NbMnGe (P-62m): theory against experiment

Volume
- calculated, DFT-PBEsol: 14.11 Å³/atom
- calculated, DFT (LDA): 13.73 Å³/atom
- calculated, MACE-MPA-0 (machine-learned potential): 14.97 Å³/atom
- calculated, DFT-PBE: 14.88 Å³/atom
- calculated, DFT (r2SCAN): 15.39 Å³/atom
- experiment: 14.94 Å³/atom (diffraction)

Lattice constant c
- calculated, DFT (LDA): 3.506 Å
- calculated, DFT-PBEsol: 3.533 Å
- experiment: 3.631 Å (hexagonal)

Lattice constant a
- calculated, DFT (LDA): 6.379 Å
- calculated, DFT-PBEsol: 6.443 Å
- experiment: 6.54 Å (hexagonal)